First-principles data

tetragonal LiCu2SbS4 [I-42m, tetragonal] by HSE12 -> V/N 20 Å^3/atom
trigonal scandium carbide Sc3C2 [P-3m1, trigonal] by DFT-LDA -> E_form -0.5 eV atom⁻¹
InGa3O6 [Cm] by DFT-LDA -> V/N 11 Å^3/atom
hexagonal barium magnesium oxide BaMg7O8 [P-6m2, hexagonal] by rigid-ion Morse (force field) -> V/N 11 Å^3/atom
n = 3 Ruddlesden–Popper Sr4Ti3O10, ε_biax = +0.8% in the (110) plane by DFT (PBEsol) -> lowest zone-centre optic mode frequency (negative when imaginary) -35.39 cm-1, direction-averaged optical dielectric constant 5.666, long-wavelength index of refraction (isotropic average) 2.380; vs experiment: unstrained Sr4Ti3O10 (I4/mmm): electronic permittivity 4.7 (powder, infrared reflectivity fit)
triclinic MgIn2Se2Te2 [P1, triclinic] by r2SCAN meta-GGA -> CBM effective mass 0.18 m0
monoclinic potassium calcium iodide K2CaI4 [C2/m, monoclinic] by GW (G0W0 from r2SCAN) -> theoretical band-gap energy 6.4 eV
beta-germanium nitride [P6_3/m, hexagonal] by HSE06+BSE -> n(589 nm) with excitonic effects 2.214; vs experiment: Ge3N4 (Fd-3m): refractive index 2.4 (Brillouin scattering combined with laser ultrasonics)
rhombohedral strontium gold nitride Sr2AuN [R-3m, rhombohedral] by HLE16 -> direction-averaged optical dielectric constant 6.795, long-wavelength index of refraction (isotropic average) 2.607
CaYNi2As2 [P-3m1] by HSE06 hybrid DFT -> theoretical band-gap energy 0.0 eV
orthorhombic intermetallic TaWAu8 [Cmmm, orthorhombic] by r2SCAN meta-GGA -> unit-cell edge length a 4.073 angstrom, b-axis length 20.76 angstrom, c lattice constant 4.076 angstrom, theoretical density 18.70 g/cm^3, average distance from each atom to its closest neighbor 2.859 angstrom
monoclinic BiSeBr (bismuth selenobromide) [P2_1/m, monoclinic], shear strain of +3.38% between the [010] and [100] directions by DFT (PBEsol) -> theoretical minimum direct band gap 1.546 eV; vs experiment: BiSeBr (Pnma): smallest direct gap 1.54 eV (film, room-temperature photoluminescence peak)
trigonal intermetallic RuAl5 [P-3m1, trigonal] by r2SCAN meta-GGA -> V/N 15 Å^3/atom
tetragonal B4PAsSb2 [I-42m, tetragonal], ε_biax = +1.5% in the (001) plane by SevenNet-l3i5 (machine-learned potential) -> elastic strain energy 4.476 meV atom⁻¹, average in-plane stress (tensile positive) 3.112 GPa
tetragonal intermetallic Ta2V2WCr [P4mm, tetragonal] by rVV10 -> theoretical band-gap energy 0.0 eV
tetragonal Zr2GeAsTe2 [P-4m2, tetragonal] by rVV10 -> average DOS within approximately ±0.2 eV of the Fermi level 0.353 states/eV per atom, Hill shear modulus 36.16 GPa, VRH Young's modulus 92.40 GPa, single-crystal elastic constant C11 130.3 GPa, single-crystal elastic constant C12 66.37 GPa, single-crystal elastic constant C13 61.81 GPa
orthorhombic titanium nickel germanide TiNiGe [Pnma, orthorhombic] by r2SCAN meta-GGA -> V/N 14 Å^3/atom
tetragonal intermetallic V4Cr [I4/m, tetragonal] by OFR2 -> theoretical band-gap energy 0.0 eV
Sr2BrCl3 [P-4m2] by DFT-LDA (remark: doubtful) -> CBM effective mass 0.65 m0
rhombohedral ordered Sc0.25In0.5Al0.25N [R3m, rhombohedral] by PET-MAD-S 1.6+D3(BJ) (machine-learned potential) -> single-crystal elastic constant C44 119.1 GPa, Poisson's ratio ν_H in the Hill approximation 0.253, longitudinal wave velocity of the polycrystalline aggregate 7.587 km s⁻¹, S-wave velocity of the polycrystalline material 4.365 km s⁻¹, Debye temperature derived from elastic moduli 648.1 K
rhombohedral bismuth scandium aluminum oxide Bi2ScAlO6 [R3, rhombohedral] by HSE06 hybrid DFT -> theoretical density 7.794 g/cm^3, average distance from each atom to its closest neighbor 2.001 angstrom, unit-cell edge length a 5.562 angstrom, c lattice constant 13.98 angstrom, mean nearest-neighbour (NN) distance of aluminum for a coordination number of 6 1.936 angstrom, mean nearest-neighbour (NN) distance of scandium for a coordination number of 6 2.104 angstrom
monoclinic ordered Na0.5Rb0.5BiTe2 [C2, monoclinic] by DFT (PBEsol) (remark: without LO-TO splitting) -> highest phonon wavenumber at q = 0 (without LO–TO splitting) 150 cm-1
tetragonal cesium silver calcium hydride CsAgCaH4 [I4mm, tetragonal] by mTASK -> hole eff. mass (directional harmonic avg.) 6.717 m0
tetragonal YLuPAsO8 [I-4m2, tetragonal] by DFT (PBEsol) -> hole eff. mass (directional harmonic avg.) 3.272 m0, Hill shear modulus 63.25 GPa, VRH Young's modulus 165.8 GPa, single-crystal elastic constant C11 262.9 GPa, single-crystal elastic constant C12 40.97 GPa
Rb2TlKH4 [Cmmm] by PET-OMAD-S (machine-learned potential) -> E_form 0.0 eV atom⁻¹
tetragonal GaAs (gallium arsenide) [P4_2/mnm, tetragonal], ε_biax = +1.2% in the (001) plane by DFT (PBEsol) -> elastic strain energy 2.617 meV atom⁻¹, average in-plane stress (tensile positive) 1.437 GPa
trigonal BeS (beryllium sulfide) [P-3m1, trigonal], ε_biax = -3% in the (0001) plane by SevenNet-0+D3(BJ) (machine-learned potential) -> lowest zone-centre optic mode frequency (negative when imaginary) 167.3 cm-1
cubic potassium strontium arsenide KSrAs [F-43m, cubic], same cell size and shape as KSrP by HSE06 hybrid DFT -> theoretical minimum direct band gap 2.171 eV
rhombohedral intermetallic Ti2Mn2Ru [R-3m, rhombohedral] by SCAN+rVV10 (remark: doubtful) -> theoretical band-gap energy 0.0 eV
trigonal BaInO6I [P312, trigonal] by r2SCAN+D3(BJ)-ATM -> theoretical band-gap energy 3.0 eV
ScZn2 [P-3m1] by DFT (PBEsol) -> V/N 16 Å^3/atom
MgLaNi2As2 [P-3m1] by HSE06 hybrid DFT -> V/N 17 Å^3/atom